Formula & Symmetry & Functional & Remark & Result & measured \\
\hline
Ge$_3$Nb$_5$ & I4/mcm, #140 & PBE & - & unit-cell edge length a 10.219 Å; lattice constant c 5.163 Å & a = 10.148, c = 5.152 Å (α, Mo5Si3 type) \\
zinc-blende copper(I) chloride & - & r2SCAN+D4 & - & calculated band-gap energy 1.00 eV & band gap 3.43 eV (zincblende, direct, Gamma6-Gamma7) \\
EuGeS$_4$Zn & Fddd, #70 & PBE & - & formation energy per atom -0.95 eV per atom & - \\
Ag$_2$KS$_3$Sb & P$\bar{1}$, #2 & RPBE & - & formation energy per atom -0.44 eV per atom & - \\
tetragonal sodium thiophosphate & P$\bar{4}$2$_1$c, #114 & SCAN & - & calculated band-gap energy 2.68 eV & band gap 4.05 eV (powder, UV-vis diffuse reflectance) \\
GaPd$_2$ & Pnma, #62 & PET-OMat (a learned potential that was trained on PBE), at its own relaxed structure and not DFT's & - & V/N 15.0 Å³ per atom & volume 14.54 Å³/atom (diffraction) \\
tausonite (strontium titanate) & - & BLYP & without LO-TO splitting & highest-frequency Γ mode without LO–TO splitting 497 cm^-1 & highest zone-centre phonon 546 cm⁻¹ (cubic perovskite, earlier experimental reports) \\
bismuth oxyselenide & I4/mmm, #139 & r2SCAN0 & - & formation energy per atom -0.96 eV per atom & formation enthalpy -437.7 kJ/mol (298 K, temperature dependence of measured decomposition pressure) \\
LaRu4Sb12 & Im-3 & PBE+D3 & - & elastic stiffness coefficient c$_{33}$ 209 GPa; elastic stiffness coefficient c$_{44}$ 40.8 GPa; elastic stiffness coefficient c$_{66}$ 40.8 GPa & - \\
BaIn$_2$La$_2$S$_7$ & Pbam, #55 & PBEsol & - & V/N 23.7 Å³ per atom & - \\
chalcopyrite silver aluminum selenide & - & optB86b-vdW & - & V/N 24.7 Å³ per atom & volume 23.83 Å³/atom (diffraction) \\
LuNiSi$_3$ & Cmmm, #65 & revPBE & - & V/N 16.1 Å³ per atom & - \\
C15 HfCo2 & Fd-3m & optB86b-vdW & - & V/N 13.2 Å³ per atom & volume 13.68 Å³/atom (diffraction) \\
PbVO2(SeO3)F & Pbca & vdW-DF3-opt2 & - & formation energy per atom -1.84 eV per atom & - \\
antifluorite sodium selenide & - & HSE06 & - & V/N 26.1 Å³ per atom & volume 26.31 Å³/atom (diffraction) \\
half-Heusler HfPtSn & - & r2SCANh & - & calculated band-gap energy 1.43 eV & - \\
D03-ordered triiron aluminide & - & r2SCAN & - & Fe spin magnetic moment m$_s$ 2.65 μ_B & ordered moment 2.14 μB (D03, for Fe, the other Fe site, not Fe1) \\
cubic perovskite rubidium cobalt fluoride & - & optB88-vdW & - & unit-cell edge length a 4.133 Å & a = 4.13 Å \\
ordoñezite (zinc antimonate) & - & r2SCAN+D3 & - & unit-cell edge length a 4.667 Å; lattice constant c 9.277 Å & a = 4.67, c = 9.26 Å (trirutile) \\
α-BaZn2As2 & Pnma & HSE06 & - & calculated band-gap energy 0.82 eV & BaZn2As2 (tetragonal ThCr2Si2-type (beta), I4/mmm): band gap 0.23 eV (ceramic, four-probe dc conductivity) \\
uvarovite (Ca$_3$Cr$_2$O$_{12}$Si$_3$) & - & MS2 & - & Cr spin magnetic moment m$_s$ 2.40 μ_B & - \\
Br$_2$LaS$_2$Sb & P2$_1$/c, #14 & PBE & - & formation energy per atom -1.33 eV per atom & - \\
full-Heusler Co$_2$GaV & - & r2SCANh & - & unit-cell edge length a 5.725 Å & a = 5.786 Å (L2_1) \\
Heusler Co2FeGe & Fm-3m & rev-vdW-DF2 & - & total magnetic moment per atom 1.38 μB per atom & saturation moment per atom 1.42 μB (polycrystal, saturation magnetisation at 5 K) \\